| compound | symmetry | case | theory | result | experiment |
|---|---|---|---|---|---|
| Ti2CN(010) surface | C2/m | slab thickness = 7.5 Å | GGA-PBE | electronic density of states near the Fermi level (within about 0.2 eV) 0.363 states/eV per atom | - |
| vanadium dioxide(R) | - | neutral O vacancy defect (Va_O), supercell of 24 atoms | GGA-PBEsol | electronic density of states near the Fermi level (within about 0.4 eV) 0.551 states/eV per atom; spin polarisation in the vicinity of the Fermi level 30.58 %; net magnetic moment of the simulation cell (spin only) 4.396 μ_B; largest single-site spin moment (m_max) 0.870 μ_B | - |
| α-potassium bifluoride(100) surface | I4/mcm | slab thickness = 10.9 Å | LDA | ionisation energy 8.69 eV | - |
| Cd4TeSSe2 | Cm | - | MACE-MPA-0+D3(BJ) (machine-learned potential) | θ_D from elastic constants 162.3 K | - |
| Pb2SSe | P4/mmm | - | GGA-PBE | theoretical E_gap 0.23 eV | PbS0.5Se0.5 (alloy, Fm-3m): band gap = 0.33 eV (300 K) |
| PbTe (lead telluride) | P63/mmc | (010)-oriented surface, slab thickness = 15.5 Å | optB86b-vdW | conduction band minimum below the vacuum level 4.42 eV | PbTe (Fm-3m): electron affinity = 4.6 eV (photoemission) |
| NbB (niobium monoboride) | - | (001) thin film, ~8 Å thick, outermost Nb replaced by Ta | GGA-PBE | E_vac − E_F 3.62 eV | - |
| TiSe (titanium monoselenide) | P63/mmc | (10-10)-oriented surface, slab thickness = 11.6 Å | GGA-PBEsol | electronic density of states near the Fermi level (within about 0.2 eV) 0.921 states/eV per atom | - |
| In4GaP4As(010) surface | Cm | slab thickness = 4.1 Å | SCAN | ionisation energy 5.56 eV | - |
| HfNI (hafnium nitride iodide) | - | two-dimensional crystal | vdW-DF2 | conduction band minimum below the vacuum level 4.20 eV | - |
| Li4PdCdIn2 | R3m | neutral Cd antisite on the Li site (Cd_Li) (site 2 of 4), vs. pure elements, 32 atoms/cell | PET-MAD-S 1.6 (machine-learned potential) | formation enthalpy 0.20 eV | - |
| HfSiSn2O8 | Immm | - | SevenNet-0 (machine-learned potential) | Voigt–Reuss–Hill shear modulus 87.42 GPa; Hill Young's modulus E_H 228.0 GPa; Γ-point frequency of the computational cell's topmost phonon branch 798.5 1/cm; mixing enthalpy with respect to Cmmm HfSnO4 and Cmmm SiSnO4 32.26 meV/atom; ν (Hill average) 0.304; speed of sound (longitudinal, polycrystalline) 6.705 km s⁻¹ | - |